DFT results

Mg2PtCu intermetallic (I-4m2); DFT-r2SCAN; DOS(EF): 0.33 per eV per atom
Y3CuAl5 intermetallic (P-62m); DFT-r2SCAN; L*: 79; CIELAB a*: 1; b* value: 3; chroma in the CIE L*a*b* colour space: 3
SrSn6Bi2 (C2/m); r2SCAN+rVV10; DOS(EF): 0.33 per eV per atom
TlNpSnBr6 (P-31c); DFT-HSE06; calculated VBM–CBM gap: 3.34 eV
Hg2PdBr8 (mercury palladium bromide) (C2/m); r2SCAN+rVV10; energy above the hull (EAH): 44 meV/atom; atomization energy per atom: 2.00 eV/atom; crystallographic density Dx: 5.77 g/cm3; energy of formation including the spin-orbit interaction: -0.378 eV/atom
La7Y intermetallic (Fm-3m); DFT-r2SCAN; volume-normalised absorption cross-section of a small spherical particle in water over 400–700 nm: 14 μm²/μm³; volume-normalised absorption cross-section of a small spherical particle in water over 700–1350 nm: 3.3 μm²/μm³
La2PtZn intermetallic (P21/m); DFT-r2SCAN; mean Bader atomic volume of lanthanum: 24.7 Å3; mean Bader atomic volume of platinum: 31.7 Å3; mean Bader atomic volume of zinc: 24.3 Å3
TiPdAl5 intermetallic (P4/mmm); DFT-r2SCAN; worst-axis ρ0λ: 29.3 ×10⁻¹⁶ Ω m²
christelite (Cu2Zn3(SO4)2(OH)6·4H2O); DFT-HSE06; calculated Eg^dir: 4.56 eV
TaBrCl4 (P-1); r2SCAN+rVV10; Ta 5d PDOS per atom integrated over occupied states: 3.3; Br 4p PDOS per atom integrated over occupied states: 5.3; centre of gravity of the occupied Br 4p states with respect to the top of the valence band: -1.58 eV; Cl 3p PDOS per atom integrated over occupied states: 5.3; centre of gravity of the occupied Cl 3p states with respect to the top of the valence band: -2.06 eV
CsRb2GaAs2 (cesium rubidium gallium arsenide) (Ibam); r2SCAN+rVV10; energy offset between the first and second valence bands: 0.03 eV
RbY2CuS4 (rubidium yttrium copper sulfide) (Cmcm); DFT-r2SCAN; EFG tensor eigenvalue Vzz for Rb: -2.05 ×10²¹ V/m²; asymmetry parameter of the electric field gradient at Rb: 0.10; Rb quadrupolar coupling magnitude: 6.62 MHz; highest pure quadrupole resonance frequency of rubidium: 3.31 MHz; EFG tensor eigenvalue Vzz for Y: 1.19 ×10²¹ V/m²; asymmetry parameter of the electric field gradient at Y: 0.16
potassium hexafluorophosphate (KPF6) (R-3); DFT-r2SCAN; calculated VBM–CBM gap: 8.61 eV
C3H13CaO11P (P21); r2SCAN+rVV10; V/N: 9.0 Å3/atom; vs measured: volume 9.31 Å³/atom (85 K, diffraction)
Ba4Co2S4I5 (I4/m); r2SCAN+rVV10; saturation magnetisation μ_0M_s: 0.024 T
Hf3Cu8 intermetallic (Pnma); DFT-r2SCAN; Hf 5d PDOS at EF (states/eV/Hf atom): 1.19; Cu 3d PDOS at EF (states/eV/Cu atom): 0.12